Simulation summary

formula	space group	theory	volume [Å³/atom]	observed
CdPuF5	C2/c	r2SCAN	18	-
C4H9NO3	P2_12_12_1, #19	r²SCAN+rVV10	8	volume = 8.38 Å³/atom (100 K, diffraction)
K3CuO3	P-1	r2SCAN	17	-
Fe8Si2B3	Pmmn, #59	r2SCAN	10	-
Ag3Au2In2	C2/m	r2SCAN	19	-
TlAgPaTe3	Cmcm	r²SCAN+rVV10	32	-
C16H13N3O5	P2_1, #4	r²SCAN+rVV10	10	-
Pt3Ag7	C2/m, #12	r2SCAN	17	-
Li2Tl	Cmcm	r2SCAN	19	-
SrPbSiO4	P212121	r2SCAN	15	volume = 14.49 Å³/atom (293 K, diffraction)
Sc3AuC2	P6_3/mmc, #194	r2SCAN	16	-
Na10Co4O9	P-1	r²SCAN+U	14	volume = 14.23 Å³/atom (diffraction)